| formula | symmetry | functional | result | measured |
|---|---|---|---|---|
| ferrous pyrophosphate | P-1 | r2SCAN+U | volume 11 Å³ per atom | volume = 11.12 Å³/atom (diffraction) |
| AlN | Fm-3m | HSE06 | calculated band gap 6.1 eV | AlN (wurtzite, P63mc): band gap = 5.9 eV (300 K) |